Formula  Space group  Case  observed  Theory  Remark  Result
AlNb6SiC4  P-6m2  +3% shear strain between [11-20] and [1-100]  -  PET-MAD-S 1.6 (machine-learned potential)  -  energy relative to the unstrained cell 3.647 meV/atom; shear stress 3.007 GPa
NiGa2S4  C2/m  +1.5% uniaxial strain along [010]  unstrained NiGa2S4 (trigonal layered, P-3m1): optical gap 1.5 eV (single crystal, reflectance with Kramers-Kronig analysis)  rev-vdW-DF2  -  calculated band gap 0.00 eV
W3GeSi5  Fmm2  -2% uniaxial strain along [001]  -  LAK  doubtful  density of states within about 0.2 eV of the Fermi level 0.065 states/eV per atom
TiSiC2  P3m1  +2% biaxial strain in the (0001) plane  -  PBE0  -  calculated smallest direct gap 2.398 eV
CuAlBr4 (copper(I) tetrabromoaluminate)  Cmmm  -  -  PBE+D4+U  -  electron effective mass 0.28 m_e
LaSrAlTiO6  F-43m  -  -  DFT-PBEsol  -  bulk modulus 195 GPa
Al5InSb6  P31m  +2.4% biaxial strain in the (10-10) plane, other dimensions held  -  DFT-PBE  -  electron effective mass 0.04 m_e
ordered Mg0.25Hg0.75S0.75Se0.25  Pm  -  -  revPBE  doubtful: the gap is so narrow that the bands may be inverted  hole mass (harmonic mean over directions) 0.127 m_e
AlSb  P63/mmc  -  AlSb (F-43m): volume 28.86 Å³/atom (diffraction)  DFT-PBEsol  -  volume 23.1 Å³/atom
ordered In0.5Al0.5N  P3m1  -3% biaxial strain in the (0001) plane, other dimensions held  -  PET-OMAD-S (machine-learned potential)  -  energy relative to the unstrained cell 28.08 meV/atom; mean in-plane stress, positive in tension -12.35 GPa
rhombohedral antimony  R-3m  -1% biaxial strain in the (0001) plane  -  PET-OMAD-S (machine-learned potential)  -  lowest optical phonon at the zone centre (negative if imaginary) 97.56 cm⁻¹
Ga2O3 (gallia)  Pna2_1  on the lattice of Al2O3  -  r2SCAN+SOC  doubtful  hole mass (harmonic mean over directions) 1.965 m_e
ordered In0.5Ga0.5As  Cm  +1.6% uniaxial strain along [010]  In0.5Ga0.5As (alloy, F-43m): band gap 0.72 eV (polycrystal, 300 K, direct, n = 5e16 to 2.5e18 cm-3, photoconductivity)  PBE0  -  calculated smallest direct gap 1.334 eV
ScAs  Fm-3m  on the lattice of HoAs  -  DFT-PBE  -  density of states within about 0.2 eV of the Fermi level 0.135 states/eV per atom
CsCl-type thallous iodide  Pm-3m  -  volume 36.99 Å³/atom (diffraction)  DFT-PBE  -  volume 39.0 Å³/atom
FeRu  Cmmm  -  -  PET-OMat-S (machine-learned potential)  -  lowest optical phonon at the zone centre (negative if imaginary) 67.91 cm⁻¹